Simulation summary

Compound & Symmetry & Functional & Volume [Å³ per atom] & measured \\
\hline
Mg2IrP & P63/mmc & PBE & 17 & - \\
MnCoP & F-43m & PBE & 13 & MnCoP (Pnma): volume = 11.64 Å³/atom (diffraction) \\
KScH2As2O8 & C2/c & r2SCAN+rVV10 & 13 & volume = 13.69 Å³/atom (293 K, diffraction) \\
SrAu2Ga2 & I4/mmm & r2SCAN & 22 & - \\
La2TeI2 & P-3m1 & r2SCAN+rVV10 & 39 & - \\
V3Tc2F15 & P1 & r2SCAN+U & 13 & - \\
antiperovskite Mg3PN & - & r2SCAN+rVV10 & 14 & - \\
Ra2HfWO6 & I4/mmm & HSE06 & 14 & - \\